Calculated properties

formula, space group, system, measured, method, remark, result
AuCoSn2, #156, -, -, PET-OMat-S (machine-learned potential), -, "elastic modulus C44 43.31 GPa; VRH Poisson's ratio 0.343; longitudinal wave speed c_L in a polycrystal 3.597 km/s; speed of sound (shear waves, polycrystal) 1.760 km/s; Debye temperature from elastic constants 216.5 K"
face-centered cubic metallic silver, -, -, "C44 46.12 GPa (single crystal, 293 K, adiabatic), Poisson's ratio 0.366 (300 K), longitudinal speed of sound 3.71 km/s, transverse speed of sound 1.59 km/s (polycrystal, 293 K), Debye temperature 227 K (from the heat capacity)", DFT (PBE), -, "elastic modulus C44 42.05 GPa; VRH Poisson's ratio 0.362; longitudinal wave speed c_L in a polycrystal 3.575 km/s; speed of sound (shear waves, polycrystal) 1.665 km/s; Debye temperature from elastic constants 213.6 K"
Pb2TaSnO6, #123, -, -, SevenNet-l3i5 (machine-learned potential), -, "elastic modulus C44 50.88 GPa; VRH Poisson's ratio 0.253; longitudinal wave speed c_L in a polycrystal 4.287 km/s; speed of sound (shear waves, polycrystal) 2.466 km/s; Debye temperature from elastic constants 336.1 K"
bcc wolfram, -, -, "C44 161 GPa (single crystal, 293 K), Poisson's ratio 0.28 (bulk), longitudinal speed of sound 5410 m/s, transverse speed of sound 2870 m/s (bcc), Debye temperature 310 K (bcc, 298 K)", DFT-LDA, -, "elastic modulus C44 152.9 GPa; VRH Poisson's ratio 0.295; longitudinal wave speed c_L in a polycrystal 5.289 km/s; speed of sound (shear waves, polycrystal) 2.852 km/s; Debye temperature from elastic constants 380.8 K"
Hf4ZrTa5Si6, #143, -, -, PET-OMat-S (machine-learned potential), -, elastic modulus C44 59.45 GPa
CsRbHfF6, P3m1, -, -, PET-MAD-S 1.6 (machine-learned potential), -, "elastic modulus C44 14.48 GPa; VRH Poisson's ratio 0.292; longitudinal wave speed c_L in a polycrystal 2.958 km/s; speed of sound (shear waves, polycrystal) 1.604 km/s; Debye temperature from elastic constants 202.3 K"
CaMg2AsBi, #156, -, -, PET-OMAD-S (machine-learned potential), -, elastic modulus C44 31.88 GPa
tantalum monoarsenide, #109, -, -, r2SCAN meta-GGA, -, "elastic modulus C44 97.11 GPa; VRH Poisson's ratio 0.270; longitudinal wave speed c_L in a polycrystal 5.153 km/s; speed of sound (shear waves, polycrystal) 2.893 km/s; Debye temperature from elastic constants 369.9 K"
BeSeO4, I-4, -, -, MACE-MPA-0 (machine-learned potential), -, "elastic modulus C44 34.58 GPa; VRH Poisson's ratio 0.165; longitudinal wave speed c_L in a polycrystal 4.837 km/s; speed of sound (shear waves, polycrystal) 3.064 km/s; Debye temperature from elastic constants 420.1 K"
gold, #225, -, "C44 42 GPa (cubic, single crystal, 296.5 K), Poisson's ratio 0.42 (fcc), longitudinal speed of sound 3.24 km/s (293 K, hard drawn), transverse speed of sound 1200 m/s (293 K, hard-drawn), Debye temperature 170 K (approximate)", r2SCAN meta-GGA, -, "elastic modulus C44 26.58 GPa; VRH Poisson's ratio 0.442; longitudinal wave speed c_L in a polycrystal 3.111 km/s; speed of sound (shear waves, polycrystal) 1.004 km/s; Debye temperature from elastic constants 130.9 K"
half-Heusler ZrCoAs, -, -, -, r2SCAN meta-GGA, -, "elastic modulus C44 84.08 GPa; VRH Poisson's ratio 0.268; longitudinal wave speed c_L in a polycrystal 6.111 km/s; speed of sound (shear waves, polycrystal) 3.443 km/s; Debye temperature from elastic constants 449.7 K"
RuCoIr, #156, -, -, MACE-MPA-0 (machine-learned potential), not the ground state, "elastic modulus C44 141.5 GPa; VRH Poisson's ratio 0.255; longitudinal wave speed c_L in a polycrystal 5.896 km/s; speed of sound (shear waves, polycrystal) 3.379 km/s; Debye temperature from elastic constants 472.1 K"
In2FBr, #123, -, -, PET-MAD-S 1.6 (machine-learned potential), -, elastic modulus C44 0.61 GPa
MoAg, #187, -, -, EAM (force field), -, elastic modulus C44 31.58 GPa; VRH Poisson's ratio 0.363
RuCoNiSi6, #107, -, -, SevenNet-0 (machine-learned potential), -, "elastic modulus C44 22.49 GPa; VRH Poisson's ratio 0.457; longitudinal wave speed c_L in a polycrystal 5.790 km/s; speed of sound (shear waves, polycrystal) 1.629 km/s; Debye temperature from elastic constants 230.4 K"
SbWAs3, #167, -, -, PET-MAD-S 1.6 (machine-learned potential), -, elastic modulus C44 41.28 GPa
NaCdP, #186, -, -, PET-OMAD-S+D3(BJ) (machine-learned potential), -, elastic modulus C44 8.24 GPa; VRH Poisson's ratio 0.265
MgFe2B2, I4/mmm, -, -, PET-OMat-S (machine-learned potential), not the ground state, elastic modulus C44 98.38 GPa; VRH Poisson's ratio 0.293
B1 zirconium(III) nitride, -, -, "C44 138 GPa (rock salt), Poisson's ratio 0.26, Debye temperature 515 K (B1, calorimetric, computed per mole of metal atoms, not per mole of all atoms, low-temperature specific heat)", DFT (PBEsol), -, "elastic modulus C44 121.9 GPa; VRH Poisson's ratio 0.254; longitudinal wave speed c_L in a polycrystal 8.066 km/s; speed of sound (shear waves, polycrystal) 4.634 km/s; Debye temperature from elastic constants 673.3 K"
Cu3Au-type PtNi3, -, -, -, DFT (PBE), -, elastic modulus C44 122.7 GPa; largest single-site spin moment (m_max) 0.729 μ_B
In3GaAl2N6, P3m1, -, -, MACE-MPA-0+D3(BJ) (machine-learned potential), -, elastic modulus C44 43.48 GPa
Li4Ru3NiO8, #166, -, -, PET-OMat-S (machine-learned potential), -, "elastic modulus C44 38.47 GPa; VRH Poisson's ratio 0.319; longitudinal wave speed c_L in a polycrystal 5.400 km/s; speed of sound (shear waves, polycrystal) 2.786 km/s; Debye temperature from elastic constants 441.7 K"
InNbCS, #160, -, -, PET-OMat-S (machine-learned potential), -, "elastic modulus C44 29.83 GPa; VRH Poisson's ratio 0.193; longitudinal wave speed c_L in a polycrystal 4.492 km/s; speed of sound (shear waves, polycrystal) 2.771 km/s; Debye temperature from elastic constants 348.3 K"
RuVO3, #161, -, -, SevenNet-0 (machine-learned potential), not the ground state; doubtful: it relaxed to a cell whose proportions differ from the given one's by over 8%, "elastic modulus C44 56.25 GPa; VRH Poisson's ratio 0.405; longitudinal wave speed c_L in a polycrystal 6.373 km/s; speed of sound (shear waves, polycrystal) 2.542 km/s; Debye temperature from elastic constants 389.1 K"
Ti2MnFe, #123, -, -, PET-OMat-S (machine-learned potential), -, "elastic modulus C44 57.21 GPa; VRH Poisson's ratio 0.313; longitudinal wave speed c_L in a polycrystal 6.444 km/s; speed of sound (shear waves, polycrystal) 3.363 km/s; Debye temperature from elastic constants 475.5 K"
Mn3ZnO4, #166, -, -, MACE-MPA-0 (machine-learned potential), -, elastic modulus C44 47.68 GPa
CuPt-ordered GaP0.5As0.5, -, cell parameters taken from Al2PAs, -, GFN1-xTB (tight binding), -, "elastic modulus C44 33.63 GPa; VRH Poisson's ratio 0.319; longitudinal wave speed c_L in a polycrystal 5.481 km/s; speed of sound (shear waves, polycrystal) 2.825 km/s; Debye temperature from elastic constants 338.9 K"
Y4GaN5, #166, -, -, PET-MAD-S 1.6 (machine-learned potential), -, "elastic modulus C44 91.84 GPa; VRH Poisson's ratio 0.274; longitudinal wave speed c_L in a polycrystal 6.676 km/s; speed of sound (shear waves, polycrystal) 3.725 km/s; Debye temperature from elastic constants 517.4 K"
CdHgZnS3, P3m1, -, -, MACE-MPA-0 (machine-learned potential), -, "elastic modulus C44 15.34 GPa; VRH Poisson's ratio 0.348; longitudinal wave speed c_L in a polycrystal 3.815 km/s; speed of sound (shear waves, polycrystal) 1.840 km/s; Debye temperature from elastic constants 212.1 K"
PdHgPb4, I422, -, -, PET-OMat-S (machine-learned potential), -, "elastic modulus C44 7.47 GPa; VRH Poisson's ratio 0.379; longitudinal wave speed c_L in a polycrystal 2.349 km/s; speed of sound (shear waves, polycrystal) 1.036 km/s; Debye temperature from elastic constants 115.5 K"
Cu2Co3Ni3, #99, -, -, EAM (force field), -, "elastic modulus C44 108.9 GPa; VRH Poisson's ratio 0.312; longitudinal wave speed c_L in a polycrystal 5.453 km/s; speed of sound (shear waves, polycrystal) 2.851 km/s; Debye temperature from elastic constants 424.3 K"
ordered In0.25Ga0.25Al0.5Sb, #160, -, -, DFT (PBEsol), -, elastic modulus C44 23.35 GPa